Simulation summary

Ga$_{4}$B$_{3}$P$_{7}$ [Cm], +1.5% uniaxial strain parallel to [001] | DFT (LDA) | calculated band gap E$_{g}$ 0.5 eV
BaAlS$_{2}$F [P4/mmm] | DFT-PBEsol | calculated band gap E$_{g}$ 0.0 eV
ZnCdTe2 [P-4m2], at 4.5 GPa | DFT-r2SCAN | calculated band gap E$_{g}$ 1.7 eV
HfC$_{2}$ [P6/mmm] | rSCAN | calculated band gap E$_{g}$ 0.0 eV
wurtzite AlSb [P63mc] | PW91 | calculated band gap E$_{g}$ 1.0 eV; vs expt.: AlSb (F-43m): band gap = 1.65 eV (300 K)
CrTiNbN$_{3}$ [P$\bar{3}$m1], +3.6% strain along [0001], no Poisson relaxation | DFT-PBEsol | calculated band gap E$_{g}$ 0.0 eV
Al2LuO6Y [R32], under 1.5 GPa | DFT-PBE | calculated band gap E$_{g}$ 5.3 eV
HfTiO$_{4}$ (hafnium titanate) [P2$_{1}$/m], lattice parameters set to HfZrO$_{4}$ values | DFT-PBE | calculated band gap E$_{g}$ 2.4 eV; vs expt.: HfTiO4 (orthorhombic, Pbcn): optical gap = 3.42 eV (nanostructure, nanocrystalline sputtered film, allowed indirect transition, optical transmission)
GaGeSiO6 [P2] | LAK | calculated band gap E$_{g}$ 0.0 eV
GaS (gallium(II) sulfide) [R3m] | HSE06@PBE | calculated band gap E$_{g}$ 2.2 eV; vs expt.: GaS (3-layer polytype, R3m): band gap = 2.53 eV (nanostructure, optical)
Mn4O3S3 [R32], +3% biaxial strain in the (0001) plane | HSEsol (remark: doubtful: the step to a band edge, which was taken from another method's bands, may not hold here) | calculated band gap E$_{g}$ 0.8 eV
2H-silver indium oxide | GW (G₀W₀@PBE) | calculated band gap E$_{g}$ 1.5 eV; vs expt.: AgInO2 (3-layer polytype, R-3m): band gap = 2.05 eV (powder, diffuse reflectance)
InAl$_{3}$N$_{4}$ [P3m1] | DFT-HSE06 | calculated band gap E$_{g}$ 2.6 eV
Co$_{3}$Ag$_{3}$Sn$_{2}$ [P4mm], at a pressure of 10 GPa | DFT (LDA) | calculated band gap E$_{g}$ 0.0 eV
Sn$_{2}$Ge$_{2}$SSe$_{3}$ [Pm], under biaxial strain of +2.4% in the (001) plane, other dimensions fixed | PBE0 | calculated band gap E$_{g}$ 1.8 eV
Cd3PbS3Se [P3m1], on the lattice of Cd3HgS3Se | DFT-HSE06 | calculated band gap E$_{g}$ 1.9 eV
GaAl$_{2}$As$_{3}$ [P3m1] | DFT-PBEsol | calculated band gap E$_{g}$ 1.1 eV
beta-tin nitride | HSE06@PBE | calculated band gap E$_{g}$ 1.3 eV; vs expt.: Sn3N4 (Fd-3m): band gap = 1.6 eV (powder, soft X-ray absorption and emission spectroscopy)
beta-silicon nitride, at a pressure of 9 GPa | optB88-vdW | calculated band gap E$_{g}$ 4.4 eV; vs expt.: Si3N4 (amorphous) at ambient pressure: band gap = 5.0 eV (approximate value)
WMoSi$_{4}$ [P2] | DFT-HSE06 | calculated band gap E$_{g}$ 0.4 eV
MoSi2-type OsAl$_{2}$, +1.6% isotropic strain within the (001) plane | DFT-PBE | calculated band gap E$_{g}$ 0.2 eV
ZnTe (zinc telluride), +2.4% isotropic strain within the (001) plane | PBE0 | calculated band gap E$_{g}$ 2.3 eV; vs expt.: unstrained ZnTe (F-43m): band gap = 2.39 eV (2 K)
KLiO$_{8}$I$_{2}$ [R$\bar{3}$m], at a pressure of 2.5 GPa | DFT-PBEsol | calculated band gap E$_{g}$ 1.9 eV
V$_{2}$S$_{3}$Se [P$\bar{6}$m2], +3% isotropic strain within the (0001) plane | r2SCAN+rVV10 | calculated band gap E$_{g}$ 0.0 eV